With r²SCAN, we obtain for Ni7GaSb2As2 [I4/mmm] a bulk elastic modulus of 129 GPa.

Calculations on C6H8O4Zn [P-1] with r2SCAN+rVV10 yield a bulk elastic modulus of 21 GPa.

Calculations on TmIr3B2 [P6/mmm] with r²SCAN yield a bulk elastic modulus of 270 GPa.

Calculations on TiNbMo [P3m1] with r²SCAN yield a bulk elastic modulus of 179 GPa.

Calculations on ZnSb2 [P43212] with r2SCAN+rVV10 yield a bulk elastic modulus of 47 GPa.

With r2SCAN+rVV10, we obtain for Rb4H2S [I41/amd] a bulk elastic modulus of 15 GPa.

Calculations on ordered In0.25Al0.75N [Cm] with r²SCAN yield a bulk elastic modulus of 189 GPa.

With r²SCAN, we obtain for Pd2AuO4 [I41/a] a bulk elastic modulus of 150 GPa.

With r2SCAN+rVV10, we obtain for PtAsSe4 [C2/m] a bulk elastic modulus of 35 GPa.

With r²SCAN, we obtain for NaCa2ReN4 [Pmn21] a bulk elastic modulus of 61 GPa.

With r2SCAN+rVV10, we obtain for C10H8Br2N2Pb [C2/c] a bulk elastic modulus of 12 GPa.

With r²SCAN, we obtain for Mg5Al [P-62m] a bulk elastic modulus of 44 GPa.

Calculations on Y3ZrO6 [R-3] with r²SCAN yield a bulk elastic modulus of 153 GPa.

Calculations on Y2GeSe4 [Fd-3m] with r2SCAN+rVV10 yield a bulk elastic modulus of 52 GPa.

With r²SCAN, we obtain for Mg2Pt3Al [Cmmm] a bulk elastic modulus of 155 GPa.

Calculations on NiAs-type CrSe with r²SCAN yield a bulk elastic modulus of 85 GPa.

Calculations on Mo2Ni6P3 [Pmmn] with r²SCAN yield a bulk elastic modulus of 239 GPa.

With r²SCAN, we obtain for Y6Al3O [Cmc21] a bulk elastic modulus of 59 GPa.

Calculations on ZrO2 [P42/nmc] with r²SCAN yield a bulk elastic modulus of 188 GPa. Experiment gives ZrO2 (P21/c) a bulk modulus of 187 GPa (single crystal, average of single-crystal elastic constants from Brillouin scattering).

With r²SCAN, we obtain for TaFeRhGa [F-43m] a bulk elastic modulus of 210 GPa.

With r2SCAN+rVV10, we obtain for InSiSe [R-3m] a bulk elastic modulus of 37 GPa.

With r²SCAN, we obtain for MgPt6Sb [Fm-3m] a bulk elastic modulus of 212 GPa.

Calculations on Y3ScAg2 [P4/mmm] with r²SCAN yield a bulk elastic modulus of 60 GPa.

Calculations on ScPd6Cu [Fm-3m] with r²SCAN yield a bulk elastic modulus of 165 GPa.